First-principles data

crystal, space group, theory, result, lab value
MoSbF8, C2/m, r²SCAN+U, maximum magnetic moment on an individual atom 1.58 Bohr magnetons; volume magnetization μ0M 0.00 T; energy change from FM to the most stable non-FM ordering -0.6 meV per magnetic atom, -
As2BaCdMg, No. 119, DFT (r2SCAN), calculated E_gap 0.7 eV, -
F6RuTi, No. 148, r²SCAN+rVV10, ΔHf -2.8 eV per atom, -
Au4BaPbS4, No. 5, optB86b-vdW, ΔHf -0.6 eV per atom, -
Au2ScSi2Zr, No. 187, DFT (r2SCAN), ΔHf -0.7 eV per atom, -
Ag17Sr2, No. 166, DFT (r2SCAN), net magnetic moment μ 0.0 μB/atom, -
TaCoAs, Pnma, DFT (r2SCAN), ρ 12.65 g/cc; cohesive energy per atom 5.56 eV per atom; DOS at EF 0.40 per eV per atom, -
CrKSe, No. 129, r²SCAN+rVV10, mean atomic volume 24 Å3/atom, -
As2CdK4, No. 166, DFT (r2SCAN), mean atomic volume 38 Å3/atom, volume 38.42 Å³/atom (diffraction)
CuKSe, No. 187, r²SCAN+rVV10, mean atomic volume 24 Å3/atom, CuKSe (P63/mmc): volume 24.06 Å³/atom (diffraction)
KBiP2Se6, P21, r²SCAN+rVV10, mean atomic volume 27 Å3/atom, volume 27.13 Å³/atom (diffraction)
AuCsS2Zn, No. 67, DD-RSH-CAM with spin-orbit coupling, calculated E_gap 3.3 eV, -
LaNiTe, No. 194, DFT-PBE, mean atomic volume 24 Å3/atom, -
I2Rb3, No. 155, rev-vdW-DF2, ΔHf -1.1 eV per atom, -
Lu2Mo3O12, No. 155, DFT-PBE, ρ 3.80 g/cc; energy relative to competing phases 24 meV per atom; cohesive energy per atom 6.35 eV per atom, -
H3Mn5Re, No. 157, DFT-PBE, net magnetic moment μ 0.0 μB/atom, -